Simulation summary

IrCuAl2 (space group P3m1)
functional: PBEsol
remark: without LO-TO splitting
highest phonon wavenumber at q = 0 (without LO–TO splitting): 381 cm-1

WNb2 (space group Fmmm), keeping the WMo2 lattice
functional: PBEsol
remark: without LO-TO splitting
highest phonon wavenumber at q = 0 (without LO–TO splitting): 251 cm-1

InAlPSb (space group P3m1)
functional: PBE
remark: without LO-TO splitting
highest phonon wavenumber at q = 0 (without LO–TO splitting): 322 cm-1

TaPbSe2 (space group P-6m2)
functional: PBE
remark: without LO-TO splitting
highest phonon wavenumber at q = 0 (without LO–TO splitting): 269 cm-1

CdPb4Se5 (space group I-4m2)
functional: GFN1-xTB (tight binding)
remark: without LO-TO splitting
highest phonon wavenumber at q = 0 (without LO–TO splitting): 184 cm-1

4H-germanium
functional: PET-MAD-S 1.6 (machine-learned potential)
remark: without LO-TO splitting
highest phonon wavenumber at q = 0 (without LO–TO splitting): 289 cm-1
lab value: Ge (diamond type, Fd-3m): highest zone-centre phonon = 301 cm⁻¹ (Raman scattering)

nickelous carbonate (NiCO3) (space group R-3c)
functional: PBE
remark: without LO-TO splitting
highest phonon wavenumber at q = 0 (without LO–TO splitting): 1385 cm-1

BaSn2P2 (space group I4/mmm)
functional: PET-MAD-S 1.6 (machine-learned potential)
remark: without LO-TO splitting
highest phonon wavenumber at q = 0 (without LO–TO splitting): 185 cm-1

B32 LiIn
functional: r2SCAN
remark: doubtful; without LO-TO splitting
highest phonon wavenumber at q = 0 (without LO–TO splitting): 277 cm-1

Cd2GeSiO6 (space group R3), +0.8% uniaxial strain along [0001]
functional: r2SCAN
remark: without LO-TO splitting
highest phonon wavenumber at q = 0 (without LO–TO splitting): 742 cm-1

SnGeSiN4 (space group Pm)
functional: PET-OMAD-S (machine-learned potential)
remark: without LO-TO splitting
highest phonon wavenumber at q = 0 (without LO–TO splitting): 958 cm-1

Co9PtNi2 (space group P4/mmm)
functional: EAM (force field)
remark: without LO-TO splitting
highest phonon wavenumber at q = 0 (without LO–TO splitting): 309 cm-1

YNbN2S (space group P-6m2), [0001] axis strained uniaxially by +0.5%
functional: PBEsol
remark: without LO-TO splitting
highest phonon wavenumber at q = 0 (without LO–TO splitting): 801 cm-1

LaScBi2O6 (space group R3)
functional: SevenNet-0+D3(BJ) (machine-learned potential)
remark: without LO-TO splitting
highest phonon wavenumber at q = 0 (without LO–TO splitting): 562 cm-1

Al4NPAs2 (space group R3m)
functional: PET-OMat-S (machine-learned potential)
remark: without LO-TO splitting
highest phonon wavenumber at q = 0 (without LO–TO splitting): 671 cm-1

Ge2Si (space group C2/m), under 4 GPa pressure
functional: Tersoff (force field)
remark: without LO-TO splitting
highest phonon wavenumber at q = 0 (without LO–TO splitting): 528 cm-1

GaAl2As3 (space group P3m1), +2.4% (0001) biaxial strain
functional: r2SCAN
remark: without LO-TO splitting
highest phonon wavenumber at q = 0 (without LO–TO splitting): 371 cm-1

AgNaO (space group P4/nmm)
functional: PBE
remark: without LO-TO splitting
highest phonon wavenumber at q = 0 (without LO–TO splitting): 368 cm-1

Ca2YTaF12 (space group C222)
functional: PET-MAD-S 1.6 (machine-learned potential)
remark: without LO-TO splitting
highest phonon wavenumber at q = 0 (without LO–TO splitting): 648 cm-1

Ga3PAs2 (space group Cm), [010] axis strained uniaxially by +1%
functional: MACE-MPA-0 (machine-learned potential)
remark: without LO-TO splitting
highest phonon wavenumber at q = 0 (without LO–TO splitting): 331 cm-1

NBT (NaBiTi2O6) (space group R3)
functional: PBEsol
remark: without LO-TO splitting
highest phonon wavenumber at q = 0 (without LO–TO splitting): 798 cm-1

ThFe2H2 (space group P6/mmm)
functional: PET-OMat-S (machine-learned potential)
remark: without LO-TO splitting
highest phonon wavenumber at q = 0 (without LO–TO splitting): 1076 cm-1

ordered Cd0.75Zn0.25 (space group Pm-3m)
functional: AM05
remark: without LO-TO splitting
highest phonon wavenumber at q = 0 (without LO–TO splitting): 143 cm-1

ordered Si0.5Ge0.25Sn0.25 (space group P3m1)
functional: LDA+SOC
remark: without LO-TO splitting
highest phonon wavenumber at q = 0 (without LO–TO splitting): 447 cm-1

ordered Sn0.5Ge0.25Si0.25 (space group P3m1)
functional: SevenNet-0 (machine-learned potential)
remark: without LO-TO splitting
highest phonon wavenumber at q = 0 (without LO–TO splitting): 307 cm-1

anatase titanium(IV) oxide, +3% (001) biaxial strain
functional: r2SCAN
remark: without LO-TO splitting
highest phonon wavenumber at q = 0 (without LO–TO splitting): 569 cm-1
lab value: unstrained TiO2 (anatase, I41/amd): highest zone-centre phonon = 639 cm⁻¹ (powder, Raman)

ordered Zn0.5Cd0.5Se0.25Te0.75 (space group C2)
functional: r2SCAN
remark: without LO-TO splitting
highest phonon wavenumber at q = 0 (without LO–TO splitting): 196 cm-1

ordered Sc0.25In0.25Al0.5N (space group P3m1)
functional: PBEsol
remark: without LO-TO splitting
highest phonon wavenumber at q = 0 (without LO–TO splitting): 752 cm-1

SrPbZrTiO6 (space group Pmm2)
functional: MACE-MPA-0 (machine-learned potential)
remark: without LO-TO splitting
highest phonon wavenumber at q = 0 (without LO–TO splitting): 736 cm-1

Co2ZrSi2 (space group I4/mmm), [110] axis strained uniaxially by -2.25%
functional: PBEsol
remark: without LO-TO splitting
highest phonon wavenumber at q = 0 (without LO–TO splitting): 515 cm-1

In7P4As3 (space group R3m)
functional: GFN1-xTB (tight binding)
remark: without LO-TO splitting
highest phonon wavenumber at q = 0 (without LO–TO splitting): 347 cm-1

PbSnSSe (space group Pmm2), applied [010]–[100] shear of +4.5%
functional: SevenNet-l3i5 (machine-learned potential)
remark: without LO-TO splitting
highest phonon wavenumber at q = 0 (without LO–TO splitting): 163 cm-1